Calculated properties

Compound  Symmetry  Theory  Cell volume per atom [A^3/atom]  measured
monoclinic Sc4Au3In  C2/m  GGA-PBEsol  19.6  -
triclinic Hf4Nb3WC6  P1  PET-OMAD-S (machine-learned potential)  13.0  -
orthorhombic red lead  Pbam  GGA-PBEsol  16.6  Pb3O4 (P42/mbc): volume 18.20 Å³/atom (293 K, diffraction)
monoclinic KRbNbBr2I4  C2  GGA-PBEsol  36.1  -
monoclinic TiNb2Ga3  P2/m  GGA-PBEsol  15.7  -
monoclinic ordered Sc4Se1.5S1.5  C2/m  GGA-PBEsol  20.1  -
triclinic In4Ga3Te6Se  P-1  MACE-MPA-0 (machine-learned potential)  28.2  -
cubic thallium hexachloroplatinate  Fm-3m  PET-OMat-S (machine-learned potential)  28.5  volume 25.79 Å³/atom (diffraction)